[hybrid DFT (HSE06)] Zn4SeSTe2 (I-4): computed energy band gap = 2.34 eV
[HSE12] C3H9IGe (P2_1/m, No. 11), on the lattice of C3H9ISn: computed minimum direct band gap = 5.517 eV
[r2SCAN+D3(BJ)] Ga2 In1 Te3 (C2/m, No. 12): ΔH_f = -0.41 eV atom⁻¹
[HISS] Co2InAg3Ru4 (Amm2), on the lattice of Co2InAg3Cu4: density of states N(E) averaged over approximately E_F ± 0.2 eV = 0.351 states/eV per atom, spin polarisation in the vicinity of the Fermi level = -15.47 %, maximum local spin moment = 2.254 Bohr magnetons
[DFT (PBEsol)] Mg1 Pb4 Se4 Te1 (I4mm, No. 107): computed energy band gap = 0.30 eV
[DFT (r2SCAN)] Mg4 Pb6 S5 Se4 Te1 (Pm, No. 6): mean atomic volume = 25.1 Å³/atom
[vdW-DF-cx] Cu4 Nb2 Ti3 (P-3m1, No. 164): mean atomic volume = 14.8 Å³/atom
[BEEF-vdW] NaHg2GaS4 (Ama2) (remark: doubtful: it includes the strain energy of another functional's geometry): energy per atom referenced to the I-42m atomic arrangement = 27.71 meV/atom
[DFT (r2SCAN)] Fe2 In1 Ti1 (P4/mmm, No. 123) (remark: doubtful: it relaxed to a cell whose proportions differ from the given one's by over 8%): density of states N(E) averaged over approximately E_F ± 0.2 eV = 0.811 states/eV per atom, mean carrier speed at the Fermi energy = 3.024 10⁵ m/s, spin polarisation in the vicinity of the Fermi level = -26.01 %, Hill shear modulus = 25.65 GPa, Young's modulus (Voigt–Reuss–Hill average) = 71.20 GPa, second-order elastic constant C11 = 134.0 GPa
[DFT (r2SCAN)] MnPd8 (I4/mmm), -0.5% biaxial strain in the (110) plane: mean atomic volume = 14.9 Å³/atom
[DFT (r2SCAN)] Ca1 Cu4 P2 (P4_2/mnm, No. 136): mean atomic volume = 14.2 Å³/atom
[DFT (PBEsol)] Al3 As2 Ga3 Sb4 (P3m1, No. 156), -0.8% biaxial strain in the (10-10) plane: E_strain = 1.331 meV/atom, average of the two in-plane principal stresses (tension taken as positive) = -0.943 GPa
[DFT (PBEsol)] Cd2 S2 Se1 Zn1 (P3m1, No. 156), at 1.5 GPa: ΔV/V = -2.283 %
[MACE-MPA-0 (machine-learned potential)] Cu2 Ga1 Mn1 (F-43m, No. 216): frequency of the lowest Γ-point optical mode (negative values denote imaginary frequencies) = 139.7 cm⁻¹
[HSE06+D3] beta-PbO: mean atomic volume = 20.1 Å³/atom [observed: volume = 19.30 Å³/atom (diffraction)]
[PBEsol+DMFT] Ni7 Pt1 (P-6m2, No. 187), +1% uniaxial strain along [11-20]: largest persistent d-electron local moment in the paramagnet = 0.436 Bohr magnetons, largest instantaneous d-shell magnetic moment = 1.050 Bohr magnetons, mass enhancement factor = 2.247
[hybrid DFT (HSE06)] KPF6 (R-3), +1.8% shear strain between [0001] and [11-20]: computed minimum direct band gap = 9.738 eV, harmonic mean of the directional hole effective masses = 4.457 m_e, E_strain = 0.094 meV/atom, shear stress τ = 0.124 GPa
[DFT (PBEsol)] O4 Si1 Zr1 (I4_1/amd, No. 141): mean atomic volume = 10.9 Å³/atom [observed: volume = 10.91 Å³/atom (diffraction)]
[DFT (LDA)] Ge2 Se1 Te1 (Pmn2_1, No. 31), -1.2% biaxial strain in the (010) plane (remark: doubtful: the gap is so narrow that the bands may be inverted): electron effective mass = 0.35 m_e
[DFT (LDA)] Cd2 Pb3 S5 (I4/mmm, No. 139), -1.5% biaxial strain in the (100) plane: computed energy band gap = 0.35 eV
[MACE-MPA-0 (machine-learned potential)] Ge5 Se5 Sn1 Te1 (P2/m, No. 10), at 3 GPa: mean atomic volume = 23.1 Å³/atom
[PET-OMAD-S (machine-learned potential)] Al3 As6 B1 Ga2 (Cm, No. 8), -1.2% biaxial strain in the (010) plane: mean atomic volume = 20.8 Å³/atom
[PET-MAD-S 1.6+D3(BJ) (machine-learned potential)] Cs1 K1 Li1 Sb1 (P2_1/m, No. 11) (remark: without LO-TO splitting): highest-frequency Γ mode without LO–TO splitting = 480 cm⁻¹
[DFT (r2SCAN)] Mo1 N1 V2 (P4/nmm, No. 129): crystallographic density D_x = 7.571 g/cm^3, average nearest-neighbor distance = 2.185 angstrom, cell parameter a = 2.991 angstrom, c-axis length = 10.38 angstrom, average of the 5 shortest interatomic distances from the Mo site = 2.172 angstrom